Task: estimate the r2SCAN+U+rVV10 result for monoclinic TiSiO3 [C2/m] (remark: the magnetic order is undecided).
Answer: maximum local magnetic moment 0.69 μ_B and saturation magnetisation μ_0M_s 0.00 T

Q: What does r²SCAN give for tetragonal RhNi12Fe3 [P4/mmm]?
A: The maximum local magnetic moment is 3.20 μ_B, the saturation magnetisation μ_0M_s is 1.28 T, the magnitude of the spin polarisation P at the Fermi energy is 63 % and the energetic preference for ferromagnetism over the lowest-lying alternative ordering is 21 meV per magnetic atom.

Task: estimate the r²SCAN result for TcSi15C16 [I-43m] (remark: the magnetic order is undecided).
Answer: maximum local magnetic moment 0.56 μ_B, saturation magnetisation μ_0M_s 0.04 T and energetic preference for ferromagnetism over the lowest-lying alternative ordering 0.0 meV per magnetic atom

Q: What does r²SCAN give for cubic NiBe26Se27 [F-43m] (remark: the magnetic order is undecided)?
A: The maximum local magnetic moment is 1.30 μ_B and the saturation magnetisation μ_0M_s is 0.02 T.

Q: What does r²SCAN give for cubic Ru2In2O7 [Fd-3m] (remark: the magnetic order is undecided)?
A: The maximum local magnetic moment is 1.17 μ_B and the saturation magnetisation μ_0M_s is 0.00 T.

Q: What does r2SCAN0 give for Bi11CrF36 [C2] (remark: the magnetic order is undecided)?
A: The maximum local magnetic moment is 2.35 μ_B and the saturation magnetisation μ_0M_s is 0.06 T.

Task: estimate the r²SCAN result for tetragonal CuCo14 [P42/mnm].
Answer: maximum local magnetic moment 2.03 μ_B, saturation magnetisation μ_0M_s 1.84 T, magnitude of the spin polarisation P at the Fermi energy 74 % and energetic preference for ferromagnetism over the lowest-lying alternative ordering 135 meV per magnetic atom

Q: What does r²SCAN give for tetragonal In4Ba9 [I4/m] (remark: the magnetic order is undecided)?
A: The maximum local magnetic moment is 0.08 μ_B, the saturation magnetisation μ_0M_s is 0.00 T and the magnitude of the spin polarisation P at the Fermi energy is 11 %.

Task: estimate the r²SCAN result for rhombohedral CoCO3 [R-3c].
Answer: maximum local magnetic moment 2.59 μ_B, saturation magnetisation μ_0M_s 0.00 T and energetic preference for ferromagnetism over the lowest-lying alternative ordering -10 meV per magnetic atom
Measurements on it find a saturation magnetisation of 0.0603 T (in the basal plane, spontaneous weak ferromagnetic moment of canted antiferromagnet, not sublattice saturation).

Q: What does r²SCAN give for Co2O(PO4) [I41/amd]?
A: The maximum local magnetic moment is 2.68 μ_B, the saturation magnetisation μ_0M_s is 0.00 T, the magnitude of the spin polarisation P at the Fermi energy is 0.00 % and the energetic preference for ferromagnetism over the lowest-lying alternative ordering is -122 meV per magnetic atom.

Q: What does r²SCAN give for 2H-MnBaO3 [P63/mmc]?
A: The maximum local magnetic moment is 2.39 μ_B, the saturation magnetisation μ_0M_s is 0.00 T and the energetic preference for ferromagnetism over the lowest-lying alternative ordering is -160 meV per magnetic atom.
When it is measured, the ordered moment is 1.31 μB (for Mn, 1.7 K, neutron powder diffraction).

Q: What does r²SCAN give for eta-carbide Co3Mo3C?
A: The maximum local magnetic moment is 1.91 μ_B, the saturation magnetisation μ_0M_s is 0.80 T, the magnitude of the spin polarisation P at the Fermi energy is 13 % and the energetic preference for ferromagnetism over the lowest-lying alternative ordering is 68 meV per magnetic atom.

Q: What does r²SCAN give for rhombohedral NiF3 [R-3]?
A: The maximum local magnetic moment is 1.57 μ_B, the saturation magnetisation μ_0M_s is 0.27 T and the energetic preference for ferromagnetism over the lowest-lying alternative ordering is 12.2 meV per magnetic atom.

Q: What does r2SCAN+U+rVV10 give for perovskite VNdO3 (remark: 4f moments left out)?
A: The maximum local magnetic moment is 1.47 μ_B, the saturation magnetisation μ_0M_s is 0.00 T and the energetic preference for ferromagnetism over the lowest-lying alternative ordering is -18 meV per magnetic atom.

Q: What does r2SCAN+rVV10 give for orthorhombic MnCa2O4 [Cmce]?
A: The maximum local magnetic moment is 2.37 μ_B, the saturation magnetisation μ_0M_s is 0.00 T and the energetic preference for ferromagnetism over the lowest-lying alternative ordering is -50 meV per magnetic atom.
Measurements on MnCa2O4 (K2NiF4 type) find an ordered moment of 2 μB (for Mn, neutron diffraction).

Task: estimate the r²SCAN result for CuSF [P-1].
Answer: maximum local magnetic moment 0.46 μ_B, saturation magnetisation μ_0M_s 0.00 T and magnitude of the spin polarisation P at the Fermi energy 0.00 %

Q: What does r²SCAN give for monoclinic W7RuZr24N48 [Cm] (remark: the magnetic order is undecided)?
A: The maximum local magnetic moment is 0.74 μ_B, the saturation magnetisation μ_0M_s is 0.02 T and the energetic preference for ferromagnetism over the lowest-lying alternative ordering is -1 meV per magnetic atom.

Q: What does r2SCAN+U give for Mn(BF4)F [Pnma]?
A: The maximum local magnetic moment is 4.12 μ_B, the saturation magnetisation μ_0M_s is 0.00 T and the energetic preference for ferromagnetism over the lowest-lying alternative ordering is -10 meV per magnetic atom.

Task: estimate the PBE0 result for Sr3AgMg8(PO4)8 [P-1] (remark: the magnetic order is undecided).
Answer: maximum local magnetic moment 0.61 μ_B and saturation magnetisation μ_0M_s 0.02 T

Q: What does r²SCAN give for hexagonal CdPdGd [P-62m] (remark: the magnetic order is undecided)?
A: The maximum local magnetic moment is 7.16 μ_B, the saturation magnetisation μ_0M_s is 1.33 T, the magnitude of the spin polarisation P at the Fermi energy is 18 % and the energetic preference for ferromagnetism over the lowest-lying alternative ordering is 2 meV per magnetic atom.
Measurements on it find a saturation moment per atom of 2.433 μB (4.2 K, magnetization at 5 T).

Q: What does r²SCAN give for orthorhombic MnSmO3 (remark: 4f moments left out)?
A: The maximum local magnetic moment is 3.24 μ_B, the saturation magnetisation μ_0M_s is 0.00 T and the energetic preference for ferromagnetism over the lowest-lying alternative ordering is -6 meV per magnetic atom.

Q: What does r²SCAN give for rhombohedral Ni3Y [R-3m]?
A: The maximum local magnetic moment is 0.38 μ_B, the saturation magnetisation μ_0M_s is 0.14 T, the magnitude of the spin polarisation P at the Fermi energy is 36 % and the energetic preference for ferromagnetism over the lowest-lying alternative ordering is 4 meV per magnetic atom.
As measured, it has an ordered moment of 0.057 μB (for Ni, neutron diffraction) and a saturation moment per atom of 0.03 μB (magnetic measurement).

Q: What does r2SCAN+rVV10 give for Bi4MnFe3O12 [P1]?
A: The maximum local magnetic moment is 3.74 μ_B, the saturation magnetisation μ_0M_s is 0.05 T and the energetic preference for ferromagnetism over the lowest-lying alternative ordering is -212 meV per magnetic atom.

Q: What does r²SCAN give for triclinic NbAl24Y7O48 [P1] (remark: the magnetic order is undecided)?
A: The maximum local magnetic moment is 1.07 μ_B, the saturation magnetisation μ_0M_s is 0.03 T and the energetic preference for ferromagnetism over the lowest-lying alternative ordering is 0.0 meV per magnetic atom.